Q: What does r²SCAN give for Ca2NiN2 (I4/mmm, tetragonal) (remark: without LO-TO splitting)?
A: The ω_max(Γ) is 761 cm⁻¹.

Q: What does r²SCAN+rVV10 give for AuGe2S2 (C2/m) (remark: without LO-TO splitting)?
A: The ω_max(Γ) is 411 cm⁻¹.

Q: What does r²SCAN give for Ru5Si3 (Pbam, orthorhombic) (remark: without LO-TO splitting)?
A: The ω_max(Γ) is 421 cm⁻¹.

Task: estimate the r²SCAN+rVV10 result for WMo2Te6 (P3m1, trigonal) (remark: without LO-TO splitting).
Answer: ω_max(Γ) 293 cm⁻¹

Task: estimate the r²SCAN result for Ag2HgSiSe2S2 (Fmm2, orthorhombic) (remark: without LO-TO splitting).
Answer: ω_max(Γ) 480 cm⁻¹

Task: estimate the r²SCAN result for Cu4TiS4 (I-42m, tetragonal) (remark: without LO-TO splitting).
Answer: ω_max(Γ) 440 cm⁻¹

Q: What does r²SCAN give for Pb2Cu(BO3)2 (P2_1/c, monoclinic) (remark: without LO-TO splitting)?
A: The ω_max(Γ) is 1299 cm⁻¹.

Q: What does r²SCAN+rVV10 give for MnC10O2N8H8 (P-1, triclinic) (remark: without LO-TO splitting)?
A: The ω_max(Γ) is 3209 cm⁻¹.

Q: What does r²SCAN give for Ta4Co2N (Fd-3m) (remark: without LO-TO splitting)?
A: The ω_max(Γ) is 599 cm⁻¹.

Task: estimate the r²SCAN+rVV10 result for MgAl2Te4 (I-42m, tetragonal) (remark: without LO-TO splitting).
Answer: ω_max(Γ) 361 cm⁻¹

Q: What does r²SCAN give for TlZn(SO4)Cl (P2_1/c, monoclinic) (remark: without LO-TO splitting)?
A: The ω_max(Γ) is 1202 cm⁻¹.

Task: estimate the r²SCAN result for Mg2TiSnO6 (R3, rhombohedral) (remark: without LO-TO splitting).
Answer: ω_max(Γ) 739 cm⁻¹

Q: What does r²SCAN give for GeB3 (Imma, orthorhombic) (remark: without LO-TO splitting)?
A: The ω_max(Γ) is 1049 cm⁻¹.

Q: What does r²SCAN give for SrTe3O8 (P42/m) (remark: without LO-TO splitting)?
A: The ω_max(Γ) is 726 cm⁻¹.

Q: What does r²SCAN give for BaNb2O6 (Pmma, orthorhombic) (remark: has imaginary modes; without LO-TO splitting)?
A: The ω_max(Γ) is 841 cm⁻¹.

Task: estimate the r²SCAN+rVV10 result for Fe2TaTe3 (P21/m) (remark: without LO-TO splitting).
Answer: ω_max(Γ) 273 cm⁻¹

Q: What does r²SCAN+U give for CaMn(CO3)2 (R-3) (remark: without LO-TO splitting)?
A: The ω_max(Γ) is 1433 cm⁻¹.

Task: estimate the r²SCAN result for PuH2CP2O6 (C2/m, monoclinic) (remark: without LO-TO splitting).
Answer: ω_max(Γ) 3082 cm⁻¹

Q: What does r²SCAN+U give for orthorhombic HoMnO3 (remark: without LO-TO splitting)?
A: The ω_max(Γ) is 626 cm⁻¹.
Experiment gives it a highest zone-centre phonon of 615 cm⁻¹ (powder, polarized micro-Raman at room temperature).

Task: estimate the r²SCAN result for Zr5AgSb3 (P6_3/mcm, hexagonal) (remark: without LO-TO splitting).
Answer: ω_max(Γ) 254 cm⁻¹

Q: What does r²SCAN give for LaZnInS3 (Pnma) (remark: without LO-TO splitting)?
A: The ω_max(Γ) is 330 cm⁻¹.

Task: estimate the r²SCAN result for defect chalcopyrite CdAl2S4 (I-4, tetragonal) (remark: without LO-TO splitting).
Answer: ω_max(Γ) 449 cm⁻¹
In experiments on it, the highest zone-centre phonon is 447 cm⁻¹ (at room temperature, by Raman scattering, on a single crystal).

Task: estimate the r²SCAN+rVV10 result for Sb2OSeS (C2/m, monoclinic) (remark: without LO-TO splitting).
Answer: ω_max(Γ) 610 cm⁻¹

Task: estimate the r²SCAN+U result for Mg6VO8 (Fm-3m, cubic) (remark: without LO-TO splitting).
Answer: ω_max(Γ) 659 cm⁻¹